Compound; Symmetry; experimental value; Functional; Result
YZr; Pbcm, #57; -; r2SCAN meta-GGA; "ρ 5.25 g cm⁻³; energy above the lowest-energy combination of other phases 64 meV per atom; energy of cohesion 4.84 eV atom⁻¹; density of states at the Fermi level 0.89 per eV per atom"
Mo8O32SiZr3; C2, #5; -; r2SCAN meta-GGA; electronic contribution to the dielectric constant from r2SCAN 4.49
O20PbTi9; C2/m, #12; -; HSE06 hybrid DFT; theoretical bandgap energy 3.11 eV
TmIn3; Pm-3m; volume = 22.10 Å³/atom (diffraction); r2SCAN meta-GGA; average volume per atom 23.9 Å³/atom
Ba3Bi2Se6; C2/m, #12; -; r2SCAN+rVV10; bulk elastic modulus 44 GPa
ErZnAsO; P4/nmm; -; the study of doping limits (r2SCAN, against HSE06's band edges); "n-type doping limit (E_CBM − E_F) 0.91 eV; Fermi-level limit for hole doping, measured upward from the top of the valence band -0.64 eV"
AsRuTe; P21/c, #14; -; r2SCAN+rVV10; magnetic moment per atom 0.00 μ_B/atom
CoCuGe2Zr2; Pmc21, #26; -; r2SCAN meta-GGA; bulk elastic modulus 146 GPa